{"formula": "B1 yttrium(III) nitride", "xc": "HSE06", "volume [Å³ per atom]": 15, "measured": "volume = 14.65 Å³/atom (diffraction)"}